C16H22Cl6F2N2Sn (P-1): calculated and measured properties

Band gap
- experiment: 4.24 eV (optical gap)
- calculated, r2SCAN+rVV10: 3.05 eV
- calculated, hybrid DFT (HSE06): 3.79 eV

Volume
- experiment: 11.93 Å³/atom (293 K, diffraction)
- calculated, r2SCAN+rVV10: 11.25 Å³/atom